When monoclinic Ni5AgCu4Sb2 (nickel silver copper antimonide) (space group Cm) is calculated with r²SCAN, the mean distance from the Sb site to its 14 nearest neighbours is 2.739 Å.
We ran SevenNet-l3i5 (machine-learned potential) on hexagonal intermetallic Ti3IrPdIn3 (space group P-6) (remark: without LO-TO splitting) and found that its top optical phonon is 218 cm⁻¹.
When tetragonal Cu2InGaS4 (copper indium gallium sulfide) (space group I-42m) (at 6 GPa) is calculated with HSEsol, the calculated band gap is 1.63 eV.
We ran SevenNet-0 (machine-learned potential) on tetragonal K2CP2 (space group I4/mmm) and found that its elastic constant C11 is 17.96 GPa, its elastic constant C12 is 3.52 GPa, its elastic constant C13 is 2.15 GPa, its elastic constant C33 is 11.97 GPa and its elastic constant C44 is -0.30 GPa.
When tetragonal intermetallic RuCo4Al5 (space group P4/mmm) is calculated with HSE, the lowest optical phonon at the zone centre (negative if imaginary) is 103.1 cm⁻¹.
We ran PBEsol+DMFT on Nb15In (space group Pm-3m) (+4.5% shear strain between [001] and [110]) and found that its largest lasting moment of a d shell in the paramagnet is 0.137 μB, its largest instantaneous moment of a d shell is 1.748 μB and its mass enhancement of the quasiparticles is 1.117.
When orthorhombic C3H5N3O8 (space group Cmc21) (at 8 GPa) is calculated with r2SCAN+D4 (remark: doubtful), the mean electron mass is 6.51 electron masses.
We ran r²SCAN on tetragonal intermetallic NbMoAl6 (space group P4/mmm) (-4.5% uniaxial strain along [001]) and found that its density of states within about 0.2 eV of the Fermi level is 0.423 states/eV per atom, its energy relative to the unstrained cell is 25.03 meV/atom and its uniaxial stress, positive in tension is -12.06 GPa.
We ran optB88-vdW on tetragonal AuPbSeF (space group P4/nmm) and found that its calculated smallest direct gap is 0.933 eV.
We ran MS-PBEl on orthorhombic Hf4N (hafnium nitride) (space group Cmce) and found that its density of states within about 0.2 eV of the Fermi level is 0.560 states/eV per atom.
We ran optB86b-vdW on VCo6Ge6 (space group P6/mmm) (on the lattice of HfCo6Ge6) and found that its density of states within about 0.4 eV of the Fermi level is 0.878 states/eV per atom, its spin polarisation near the Fermi level is 7.60 % and its largest spin moment on one atom is 1.342 μB.
We ran PET-OMAD-S (machine-learned potential) on tetragonal SrMoSe4 (strontium molybdenum selenide) (space group I41/amd) and found that its volume is 31.8 Å³ per atom.
We ran r²SCAN on alpha-AgSbS2 (space group C2/c) (-2.4% biaxial strain in the (100) plane) and found that its energy relative to the unstrained cell is 3.412 meV/atom and its mean in-plane stress, positive in tension is -0.928 GPa.
Experiment gives Y3Ga5O12 (Ia-3d) an optical gap of 5.93 eV (8 K, host exciton peak). When YGG (Y3Ga5O12) is calculated with r²SCAN, the calculated smallest direct gap is 4.271 eV.
Measurements on Ca2CoWO6 (P21/c) find a highest zone-centre phonon of 825 cm⁻¹ (powder, Raman). When cubic Ca2CoWO6 (calcium cobalt tungsten oxide) (space group Fm-3m) is calculated with PET-OMat-S (machine-learned potential) (remark: without LO-TO splitting), the top optical phonon is 877 cm⁻¹.
When monoclinic ordered OsAl1.5Ga0.5 (space group C2) is calculated with r²SCAN, the volume is 13.9 Å³ per atom.
We ran LDA on monoclinic HfCl4 (hafnium chloride) (space group P2/c) (+2% biaxial strain in the (001) plane, other dimensions held) (remark: doubtful) and found that its hole mass (harmonic mean over directions) is 1.849 m_e.
We ran HSE on rhombohedral Na2InBiBr6 (sodium indium bismuth bromide) (space group R3) and found that its volume is 34.9 Å³ per atom.
We ran LAK on hexagonal AlPO4 (space group P6222) (remark: doubtful) and found that its hole mass (harmonic mean over directions) is 2.787 m_e.
We ran HSE on rhombohedral Al3NiS6 (aluminum nickel sulfide) (space group R-3) (on the lattice of V3NiS6) and found that its net moment is 0.10 μB per atom.
When Ti5Al2C3 MAX phase (+1% biaxial strain in the (11-20) plane) is calculated with HSE12, the calculated band gap is 0.00 eV.
We ran Stillinger-Weber (force field) on triclinic Hg4Zn4SeSTe6 (space group P1) (+3.6% biaxial strain in the (001) plane) and found that its energy relative to the unstrained cell is 18.52 meV/atom and its mean in-plane stress, positive in tension is 2.761 GPa.
When Cu3AgO4 (space group Fmmm) is calculated with LDA (remark: doubtful: the average over energy may be far from the value at the Fermi level itself, and can even change the other way), the density of states within about 0.4 eV of the Fermi level is 0.525 states/eV per atom.
When SrWO4 (space group I41/amd) is calculated with GGA-PBEsol, the elastic constant C33 is 145.3 GPa, the elastic constant C44 is 20.71 GPa, the Poisson's ratio (Hill average) is 0.351, the longitudinal speed of sound in a polycrystal is 4.181 km/s, the transverse speed of sound in a polycrystal is 2.003 km/s and the elastic Debye temperature is 261.9 K.